Calculated properties

C₂NbTa (space group #157); PBEsol; DOS near EF (about ±0.4 eV): 0.527 states/eV per atom
Al₇Cu₂Ni₃Pt₂ (space group #38); vdW-DF2; DOS near EF (about ±0.4 eV): 0.266 states/eV per atom
Ag₅Ni₄ (space group #139); HSE06; DOS near EF (about ±0.4 eV): 0.295 states/eV per atom; spin polarization near EF: -25.72 %; highest spin moment of any atom: 0.809 μB
CdPPd₅ (space group #123); PBEsol; DOS near EF (about ±0.4 eV): 0.423 states/eV per atom
Cu₂RhZn₅ (space group #12); PBEsol; DOS near EF (about ±0.4 eV): 0.289 states/eV per atom
BiTeY₂ (space group #166), S on the Te site, on 1 of 7 sublattice sites; HSE06; DOS near EF (about ±0.4 eV): 0.312 states/eV per atom
AuPdS₄V₂ (space group #164), Mn on the vanadium site, on 1 of 8 sublattice sites; LDA; DOS near EF (about ±0.4 eV): 0.457 states/eV per atom
Ba₈IrSr₆ (space group #148); r²SCAN+SOC; DOS near EF (about ±0.4 eV): 1.231 states/eV per atom
La4GePTe2 (space group P2/m); HSE06; DOS near EF (about ±0.4 eV): 0.274 states/eV per atom
NbW4AlN6 (space group P3m1), Mo substituting for W (site 4 of 4), 25% Mo; r²SCAN; DOS near EF (about ±0.4 eV): 0.580 states/eV per atom
Ag₃Cu (space group #123); vdW-DF3-opt2 (remark: doubtful); DOS near EF (about ±0.4 eV): 0.299 states/eV per atom
AuPd₂Si₄ (space group #166), Al on the Si site (7-fold site), on 1 of 28 sublattice sites; HSE06; DOS near EF (about ±0.4 eV): 0.264 states/eV per atom
Al₂RhRu₃Ti₂ (space group #25); OFR2; DOS near EF (about ±0.4 eV): 0.364 states/eV per atom
Al₃MnSi₂Y₃ (space group #189); LDA (remark: not the ground state); DOS near EF (about ±0.4 eV): 0.536 states/eV per atom; spin polarization near EF: -46.90 %; highest spin moment of any atom: 1.721 μB; MAE (positive for easy axis): -0.033 meV/atom; magnetocrystalline anisotropy energy density (positive for an easy axis): -0.294 MJ/m³; mL (most magnetic element): 0.042 μB
Pd3Sn2S2 (space group I213), Te substituting for S, 1 in 8; HSE06; DOS near EF (about ±0.4 eV): 0.265 states/eV per atom
CsIn₂KPb₂ (space group #99); PBEsol (remark: doubtful); DOS near EF (about ±0.4 eV): 0.207 states/eV per atom
AgIrO₆Pd₂ (space group #146); optB86b-vdW; DOS near EF (about ±0.4 eV): 0.650 states/eV per atom
Ge₃V₂Zr₃ (space group #193), neutral Zr interstitial, 32-site supercell; rMS-RPBEl; DOS near EF (about ±0.4 eV): 0.592 states/eV per atom
Mn3Si (space group Fm-3m); HSEsol; DOS near EF (about ±0.4 eV): 0.303 states/eV per atom; spin polarization near EF: -95.11 %; highest spin moment of any atom: 1.064 μB; vs expt.: ordered moment = 1.72 μB (single crystal, for Mn, single-crystal neutron diffraction)
Au₂La₃Rh₇ (space group #12), neutral missing Au atom, 36-site supercell; r²SCAN+D3(BJ); DOS near EF (about ±0.4 eV): 0.753 states/eV per atom
Al₃Hf₂Ti₂ (space group #65); PBEsol; DOS near EF (about ±0.4 eV): 0.603 states/eV per atom
Hf₂MoPtSi₂ (space group #31); r²SCAN; DOS near EF (about ±0.4 eV): 0.510 states/eV per atom
Fe₂MnNi₃ (space group #129); HSE06; DOS near EF (about ±0.4 eV): 0.424 states/eV per atom; spin polarization near EF: -53.79 %; highest spin moment of any atom: 3.728 μB
Hf₂Ni₁₂Si₇ (space group #147), As on the Si site (6-fold site), on 1 of 14 sublattice sites; r²SCAN (remark: doubtful: the average over energy may be far from the value at the Fermi level itself, and can even change the other way); DOS near EF (about ±0.4 eV): 0.493 states/eV per atom
Ag12Zn3Al (space group P4/mmm), neutral Ag vacancy (site 5 of 5), 32-atom cell; r²SCAN; DOS near EF (about ±0.4 eV): 0.285 states/eV per atom
BaGa₄Pd₃ (space group #123), Al on the Ga site, on 1 of 16 sublattice sites; HSE06; DOS near EF (about ±0.4 eV): 0.362 states/eV per atom
OTi₃Zn₂ (space group #213), Al on the Zn site, on 1 of 8 sublattice sites; HSE06; DOS near EF (about ±0.4 eV): 0.600 states/eV per atom
Ru₃Ta (space group #166); r²SCAN; DOS near EF (about ±0.4 eV): 1.048 states/eV per atom
famatinite-type AsCu₃Se₄, P on the Se site, on 1 of 16 sublattice sites; HSE06; DOS near EF (about ±0.4 eV): 0.193 states/eV per atom
r-Al₂Ti, Li on the Ti site, on 1 of 8 sublattice sites; r²SCAN; DOS near EF (about ±0.4 eV): 0.407 states/eV per atom
BaGeNiSi (space group #6); N12; DOS near EF (about ±0.4 eV): 0.608 states/eV per atom
L12 Cu₃Pt, Ag on the Pt site, on 1 of 8 sublattice sites; optB88-vdW; DOS near EF (about ±0.4 eV): 0.391 states/eV per atom